Calculated properties

HfSe₆TiZr (R3) by PBE+D3(BJ) => cell length a 6.324 angstrom, lattice parameter c 17.95 angstrom, mass per unit volume 6.342 g/cc, average nearest-neighbor distance 2.597 angstrom, mean spacing of neighbouring layers 5.984 angstrom
Ir2NiSi6 (I4/mmm), (100) surface, 5.9 Å film by PET-OMat-S (machine-learned potential) => surface formation energy 1.29 J/m2
ferruccite (sodium tetrafluoroborate) (Cmcm), neutral Va_Na, cell size N_atoms = 36 by r2SCAN => calculated largest spacing between adjacent energy levels near the Fermi level 9.063 eV, calculated ε(lowest unoccupied) − ε(highest occupied) 0.000 eV
AlGaSb₂ (P3m1), (112̄0) slab, thickness t = 4.3 Å by HSE06@PBE => calculated direct gap Eg,dir 1.961 eV
Co₆NbTa (Fm3̄m), Mo_Ta, 1 of 4 replaced by r2SCAN => substitution energy 0.91 eV
Al₄CuIr (R3̄m), (112̄0) slab, thickness t = 4.1 Å by r2SCAN => calculated VBM–CBM gap 0.00 eV
zinc-blende InSb (F-43m), (110) surface, 7.0 Å film by PBEsol => calculated VBM–CBM gap 0.23 eV [lab value: bulk InSb (zinc blende, F-43m): band gap = 0.24 eV]
MnFe2Al (I4/mmm) by PBEsol => largest on-site spin moment 2.151 μB
GeIn₂Te₄ (R3m), free-standing 2D crystal, 1L nanosheet by rev-vdW-DF2 => density of states N(E) averaged over approximately EF ± 0.2 eV 0.266 states/eV per atom
ferroelectric lithium niobate by PBE => calculated VBM–CBM gap 3.52 eV [lab value: optical gap = 3.78 eV (single crystal, indirect, non-reduced crystal, optical absorption)]
scandium tantalate (Cmmm), (100) slab, thickness t = 13.4 Å by PBE => valence band maximum below the vacuum level 6.73 eV
C₃HfNb₂ (C2/m) by PBE => volume per atom 11.6 A^3/atom
MgCu2-type Ni₂Sc by PBE => cell length a 6.916 angstrom [lab value: a = 6.926 Å (C15 Cu2Mg type)]
Si₂TiZr (Pmn2₁) by PET-OMat-S (machine-learned potential) => bulk modulus B 140 GPa
MnP-type molybdenum monoarsenide, (001) slab, thickness t = 9.7 Å by PBE => average nearest-neighbor distance 2.499 angstrom, geometric slab thickness excluding atomic radii 8.074 angstrom, minimum interatomic distance 2.428 angstrom
Fe₃Ni₂, (001) thin film, ~13 Å slab cut parallel to {100} of the tetragonal parent structure, with Pt occupying the outermost Ni sites by r2SCAN+rVV10 => total magnetic moment per atom 1.96 μB/atom
TaAs (I41md), P substituting for As, 1 in 18 by PBEsol => cell length a 3.422 angstrom, lattice parameter c 11.62 angstrom, average bond length at the dopant site (6 nearest neighbors) 2.549 angstrom, atomic volume change ΔΩ/Ω0 -0.552 %
Fe2Co (Fmmm) by MEAM (force field) => volume per atom 11.5 A^3/atom
BrCl₂Cs₂I₃Sn (Cm) by PBEsol+D3 (remark: doubtful: it includes the strain energy of another functional's geometry) => enthalpy of mixing ΔH_mix from the Fmm2 end members Cs₂SnCl₃I₃ and Cs₂SnBr₃I₃ 0.201 meV/atom
HfO₆Sr₂Ti (I4/m), (100) slab, thickness t = 5.6 Å by PBE (remark: doubtful: it includes the strain energy of another functional's geometry) => surface formation energy 0.97 J/m2
B₄C₂SSe, free-standing 2D crystal by PBE (remark: doubtful: the cell and its end members may not have kept one structure) => alloy formation energy referenced to the corresponding B₂CSe and B₂CS sheets -5.207 meV/atom
Pd4Ni2Ge3 (Amm2) by LDA => formation energy from the elements -0.50 eV/atom
cubic germanium telluride, (100) slab, thickness t = 6.0 Å by PBEsol (remark: doubtful: the cells may differ in a second way, such as a distortion that only some of them made, so their differences needn't come from the stated change) => electron affinity 3.45 eV [lab value: GeTe (R3m): electron affinity = 4.2 eV (2e+20 carriers per cm³, from Al-Al2O3-GeTe junction, tunnelling)]
Al2Ga4P3As3 (P1) by PET-OMat-S (machine-learned potential) => vt (polycrystal) 3.256 km s⁻¹, Debye temperature from elastic constants 382.3 K